intermetallic Fe2PtNi5 (space group Cmmm), ε_biax = +1% in the (001) plane; DFT (PBEsol); cell parameter a: 7.211 Å; b-axis length: 7.213 Å; c-axis length: 3.501 Å; density ρ: 10.95 g cm⁻³; average distance from each atom to its closest neighbor: 2.478 Å; shortest Ni–neighbor distance in the first coordination shell: 2.449 Å
intermetallic Mn13Fe3 (space group Amm2); DFT (PBEsol) (remark: doubtful); cell parameter a: 7.006 Å; b-axis length: 6.873 Å; c-axis length: 7.007 Å; density ρ: 8.680 g cm⁻³; average distance from each atom to its closest neighbor: 2.436 Å
lead zinc selenide PbZn4Se5 (space group I-4m2); hybrid DFT (HSE06); cell parameter a: 4.113 Å; c-axis length: 30.58 Å; density ρ: 5.545 g cm⁻³; average distance from each atom to its closest neighbor: 2.527 Å
intermetallic Co3Ni2 (space group P-3m1); DFT (PBEsol); cell parameter a: 2.453 Å; c-axis length: 19.90 Å; density ρ: 9.422 g cm⁻³; average distance from each atom to its closest neighbor: 2.431 Å
ZrTiAs2Se2 (space group Imm2); DFT (r2SCAN); cell parameter a: 3.593 Å; b-axis length: 5.160 Å; c-axis length: 12.56 Å; density ρ: 6.372 g cm⁻³; average distance from each atom to its closest neighbor: 2.613 Å
Rb2SiSb2 (space group Ibam), ε_biax = -0.5% in the (010) plane; hybrid DFT (HSE06); cell parameter a: 7.635 Å; b-axis length: 14.71 Å; c-axis length: 6.998 Å; density ρ: 3.741 g cm⁻³; average distance from each atom to its closest neighbor: 3.041 Å; shortest Si–neighbor distance in the first coordination shell: 2.600 Å
Ti2Co2SiGe (space group Pmc21), Pmc21 order with 67% unlike pairs; DFT (r2SCAN); cell parameter a: 3.735 Å; b-axis length: 13.78 Å; c-axis length: 6.147 Å; density ρ: 6.600 g cm⁻³; average distance from each atom to its closest neighbor: 2.392 Å
silver copper manganese selenide AgCu2MnSe4 (space group Fmm2); DFT (r2SCAN); cell parameter a: 8.009 Å; b-axis length: 8.017 Å; c-axis length: 11.11 Å; density ρ: 5.642 g cm⁻³; average distance from each atom to its closest neighbor: 2.410 Å
CH7P7O4 (space group Pc), +1% biaxial strain in the (100) plane; HSE06+D3; cell parameter a: 3.751 Å; b-axis length: 8.823 Å; c-axis length: 17.44 Å; density ρ: 1.744 g cm⁻³; average distance from each atom to its closest neighbor: 1.481 Å; shortest P–neighbor distance in the first coordination shell: 1.406 Å
intermetallic Ti3Mo2Al (space group P4/mmm), at 8 GPa; DFT (r2SCAN); cell parameter a: 3.183 Å; c-axis length: 9.034 Å; density ρ: 6.577 g cm⁻³; average distance from each atom to its closest neighbor: 2.670 Å; shortest Al–neighbor distance in the first coordination shell: 2.756 Å; d_max from Al to its first coordination shell: 3.183 Å
MnAl3 (space group P42/mnm), -0.8% biaxial strain in the (001) plane; DFT (PBEsol); cell parameter a: 6.149 Å; c-axis length: 6.679 Å; density ρ: 3.574 g cm⁻³; average distance from each atom to its closest neighbor: 2.397 Å; shortest Mn–neighbor distance in the first coordination shell: 2.382 Å; d_max from Mn to its first coordination shell: 2.488 Å [measured: unstrained MnAl3 (phase not stated): density = 3.896 g/cm³ (X-ray)]
gupeiite (triiron silicide), NM calculation; DFT (PBEsol); cell parameter a: 5.495 Å; density ρ: 7.831 g cm⁻³; average distance from each atom to its closest neighbor: 2.379 Å [measured: Fe3Si (BiF3 type (D03), Fm-3m): a = 5.655 Å; Fe3Si (Fm-3m): density = 7.191 g/cm³ (single crystal, 293 K)]
C10H6O6 (space group C2/c), at 1.5 GPa; HSE06+D3; cell parameter a: 12.66 Å; b-axis length: 6.449 Å; c-axis length: 10.07 Å; density ρ: 1.807 g cm⁻³; average distance from each atom to its closest neighbor: 1.170 Å; shortest H–neighbor distance in the first coordination shell: 1.011 Å [measured: C10H6O6 (C2/c): a = 13.226, b = 6.747, c = 10.358 Å (296 K, X-ray diffraction, on the paper's own axes)]
alpha-MoO3 (space group Pnma), -0.8% biaxial strain in the (100) plane; r²SCAN+rVV10; cell parameter a: 13.84 Å; b-axis length: 3.658 Å; c-axis length: 3.872 Å; density ρ: 4.879 g cm⁻³; average distance from each atom to its closest neighbor: 1.758 Å; shortest O–neighbor distance in the first coordination shell: 1.674 Å [measured: MoO3 (Pnma): a = 13.856, b = 3.698, c = 3.962 Å (diffraction, on the paper's own axes); unstrained MoO3 (orthorhombic, Pnma): density = 4.69 g/cm³]
intermetallic Mg4La2NdAg4 (space group Immm); DFT (PBEsol); cell parameter a: 4.403 Å; b-axis length: 8.034 Å; c-axis length: 14.97 Å; density ρ: 5.960 g cm⁻³; average distance from each atom to its closest neighbor: 2.909 Å
bismuth selenide Bi2Se (space group P-3m1); r²SCAN+D3(BJ); cell parameter a: 4.332 Å; c-axis length: 17.54 Å; density ρ: 8.685 g cm⁻³; average distance from each atom to its closest neighbor: 2.973 Å; shortest Se–neighbor distance in the first coordination shell: 2.899 Å; d_max from Se to its first coordination shell: 3.088 Å
beryllium telluride (space group P42/mnm); DFT (r2SCAN); cell parameter a: 6.889 Å; c-axis length: 4.016 Å; density ρ: 4.760 g cm⁻³; average distance from each atom to its closest neighbor: 2.430 Å [measured: BeTe (F-43m): density = 5.09 g/cm³]
C6H2B2Cl2O4 (space group P-1), at 1 GPa; r²SCAN+D3(BJ); cell parameter a: 4.249 Å; b-axis length: 6.618 Å; c-axis length: 7.293 Å; density ρ: 2.014 g cm⁻³; average distance from each atom to its closest neighbor: 1.346 Å; shortest B–neighbor distance in the first coordination shell: 1.378 Å [measured: C6H2B2Cl2O4 (P-1): a = 4.411, b = 6.761, c = 7.515 Å (100 K, diffraction, on the paper's own axes)]
intermetallic Nb15In (space group Pm-3m); DFT (r2SCAN); cell parameter a: 6.628 Å; density ρ: 8.604 g cm⁻³; average distance from each atom to its closest neighbor: 2.833 Å; shortest In–neighbor distance in the first coordination shell: 2.945 Å; d_max from In to its first coordination shell: 3.314 Å
Ga7NP3As3 (space group R3m); DFT (r2SCAN); cell parameter a: 3.842 Å; c-axis length: 65.78 Å; density ρ: 4.856 g cm⁻³; average distance from each atom to its closest neighbor: 2.299 Å; shortest P–neighbor distance in the first coordination shell: 2.351 Å; d_max from P to its first coordination shell: 2.359 Å
intermetallic TaMoRuIr5 (space group Pmm2); DFT (r2SCAN); cell parameter a: 3.871 Å; b-axis length: 3.896 Å; c-axis length: 7.756 Å; density ρ: 19.01 g cm⁻³; average distance from each atom to its closest neighbor: 2.711 Å
Bi2AsSe2 (space group C2/m); r²SCAN+D3(BJ); cell parameter a: 11.12 Å; b-axis length: 4.138 Å; c-axis length: 13.06 Å; density ρ: 7.797 g cm⁻³; average distance from each atom to its closest neighbor: 2.660 Å; β angle of the conventional unit cell: 112.7 °
magnesium mercury zinc telluride MgHgZn2Te4 (space group Amm2); hybrid DFT (HSE06); cell parameter a: 4.465 Å; b-axis length: 8.901 Å; c-axis length: 12.75 Å; density ρ: 5.677 g cm⁻³; average distance from each atom to its closest neighbor: 2.710 Å; shortest Mg–neighbor distance in the first coordination shell: 2.784 Å
Hf2Ti2In2AlGa (space group Pmm2); DFT (r2SCAN); cell parameter a: 2.979 Å; b-axis length: 11.89 Å; c-axis length: 8.395 Å; density ρ: 8.699 g cm⁻³; average distance from each atom to its closest neighbor: 2.851 Å
ZrTi3O8 (space group Cm); DFT (r2SCAN); cell parameter a: 12.52 Å; b-axis length: 3.809 Å; c-axis length: 6.681 Å; density ρ: 3.958 g cm⁻³; average distance from each atom to its closest neighbor: 1.883 Å; β angle of the conventional unit cell: 107.1 °
scandium aluminum gallium nitride Sc2AlGaN4 (space group Pm), at 5 GPa; DFT (PBEsol); cell parameter a: 6.131 Å; b-axis length: 3.403 Å; c-axis length: 8.853 Å; density ρ: 4.362 g cm⁻³; average distance from each atom to its closest neighbor: 1.945 Å; shortest N–neighbor distance in the first coordination shell: 1.880 Å
C5H5ClIN (space group P21/m); HSE06+D3; cell parameter a: 6.907 Å; b-axis length: 6.592 Å; c-axis length: 8.486 Å; density ρ: 2.128 g cm⁻³; average distance from each atom to its closest neighbor: 1.243 Å; β angle of the conventional unit cell: 102.8 °
Sc4PAsBi2 (space group P2/m); DFT (r2SCAN); cell parameter a: 6.897 Å; b-axis length: 3.984 Å; c-axis length: 7.125 Å; density ρ: 6.307 g cm⁻³; average distance from each atom to its closest neighbor: 2.783 Å; β angle of the conventional unit cell: 108.9 °
V4CoNi4 (space group I4/mmm); DFT (r2SCAN); cell parameter a: 7.775 Å; c-axis length: 3.428 Å; density ρ: 7.972 g cm⁻³; average distance from each atom to its closest neighbor: 2.464 Å
intermetallic NbCo2 (space group P63/mmc); DFT (PBEsol); cell parameter a: 4.712 Å; c-axis length: 7.651 Å; density ρ: 9.518 g cm⁻³; average distance from each atom to its closest neighbor: 2.475 Å; shortest Co–neighbor distance in the first coordination shell: 2.332 Å; d_max from Co to its first coordination shell: 2.379 Å
C12H4I4Se2S4 (space group P-1), at 6 GPa; r²SCAN+rVV10; cell parameter a: 6.714 Å; b-axis length: 7.862 Å; c-axis length: 8.372 Å; density ρ: 4.148 g cm⁻³; average distance from each atom to its closest neighbor: 1.486 Å; shortest S–neighbor distance in the first coordination shell: 1.703 Å
CdZrN2 (space group I41/amd), +0.5% uniaxial strain along [001]; hybrid DFT (HSE06); cell parameter a: 4.537 Å; c-axis length: 10.04 Å; density ρ: 7.447 g cm⁻³; average distance from each atom to its closest neighbor: 2.228 Å; shortest N–neighbor distance in the first coordination shell: 2.208 Å; d_max from N to its first coordination shell: 2.288 Å